Computed values

| Crystal | Symmetry | System | Theory | Remark | Result | experimental value |
|---|---|---|---|---|---|---|
| Ru$_{2}$GeTi | P4/mmm, #123 | - | LDA | - | mean Fermi velocity 3.415 10⁵ m/s | - |
| hexagonal VB$_{2}$ | - | under 5 GPa | r²SCAN | - | density of states within about 0.2 eV of the Fermi level 0.371 states/eV per atom; mean Fermi velocity 5.210 10⁵ m/s; Drude plasma energy (mean over directions) 6.251 eV; Drude plasma energy (in the basal plane) 5.892 eV; Drude plasma energy (along c) 6.912 eV; resistivity times mean free path, ρλ (mean over directions) 7.158 10⁻¹⁶ Ω m² | - |
| Ta3NbC4 | P4/mmm | - | PET-OMAD-S (machine-learned potential) | without LO-TO splitting | top optical phonon 634 cm⁻¹ | - |
| Ba$_{2}$CuO$_{2}$I | R-3m, #166 | - | PBEsol | - | volume 26.8 Å³ per atom | Ba2CuO2I (P21/m): volume = 28.10 Å³/atom (diffraction) |